Calculated properties

Q: What does r2SCAN give for ordered Sn<sub>0.75</sub>Ge<sub>0.25</sub>O<sub>2</sub> in Immm, #71?
A: The longest distance from Ge to its first shell of neighbours is 1.965 Å.

Q: What does PBEsol give for vacancy-ordered double perovskite cesium hexachloroplatinate(IV) in Fm-3m (remark: without LO-TO splitting)?
A: The top optical phonon is 334 cm-1.
In experiments on it, the highest zone-centre phonon is 335 cm⁻¹ (powder, Raman).

Task: estimate the r2SCAN result for rock-salt AlP in Fm-3m, #225.
Answer: bulk modulus 110 GPa
Measurements on AlP (F-43m) find a bulk modulus of 95 GPa.

Q: What does HSE06 give for a 2D form of HfSnS<sub>2</sub>Se<sub>2</sub> (remark: doubtful: the step to a band edge, which was taken from another method's bands, may not hold here)?
A: The electron affinity is 6.03 eV.

Task: estimate the LDA result for Mg<sub>2</sub>AsI in R3m, #160 (remark: doubtful: it includes the strain energy of another functional's geometry).
Answer: energy of formation -0.71 eV/atom

Task: estimate the PW91 result for β-Si3N4 in P63/m.
Answer: volume 10.7 Å³/atom
In the lab, it shows a volume of 10.42 Å³/atom (diffraction).

Q: What does r2SCAN+rVV10 give for ReCl<sub>6</sub> in R-3, #148 (uniaxial strain ε = -3% along [0001])?
A: The lattice constant a is 5.970 Å, the lattice constant c is 15.76 Å, the density is 4.086 g/cm³, the mean distance to the nearest neighbour is 2.282 Å, the shortest distance from Cl to its first shell of neighbours is 2.282 Å and the longest distance from Cl to its first shell of neighbours is 2.282 Å.

Q: What does PBEsol give for rock-salt TiC in Fm-3m (+3% biaxial strain in the (111) plane)?
A: The lowest optical phonon at the zone centre (negative if imaginary) is 465.2 cm⁻¹.